First-principles data

stishovite (O2Si) (space group P42/mnm), (110)-oriented surface, t_film = 5.9 Å by PBE+D3(BJ) → calculated VBM–CBM gap 4.16 eV; vs experiment: bulk O2Si (P42/mnm): optical gap = 8.75 eV (single crystal, 290 K, optical absorption threshold)
C3NbTa2 (space group Immm), (010)-oriented surface, t_film = 4.5 Å by r2SCAN meta-GGA → calculated VBM–CBM gap 0.00 eV
antiperovskite Mn3AgN (space group Pm-3m) by DFT-LDA → calculated VBM–CBM gap 0.00 eV
ScCuSi (space group P-62m), (10-10) surface, 11.0 Å film by PW91 → calculated VBM–CBM gap 0.00 eV
Cs2F6MoTl (space group Fm-3m), (110)-oriented surface, t_film = 13.5 Å by GGA-PBE → calculated VBM–CBM gap 0.97 eV
baddeleyite-type HfO2 by HSE06 hybrid DFT → calculated VBM–CBM gap 5.58 eV; vs experiment: band gap = 5.7 eV (monoclinic)
ordered AlP0.6Sb0.4 (space group I-4m2) by HSE06+D3(BJ) → calculated VBM–CBM gap 1.61 eV
ordered Ta0.25Nb0.75O2 (space group C2/m) by GGA-PBE → calculated VBM–CBM gap 0.00 eV
MoS3Se3W2, 2D slab by r2SCAN meta-GGA → calculated VBM–CBM gap 1.82 eV
LiAlS2 (space group P3m1), (11-20) surface, 7.5 Å film by GGA-PBEsol → calculated VBM–CBM gap 2.68 eV
Cl6Na3Y (space group R-3), (11-20)-oriented surface, t_film = 14.1 Å by r2SCAN meta-GGA → calculated VBM–CBM gap 5.15 eV
orthorhombic ZnSb (space group Pbca) by PBE0@PBE → calculated VBM–CBM gap 1.08 eV; vs experiment: band gap = 0.5 eV (orthorhombic, indirect)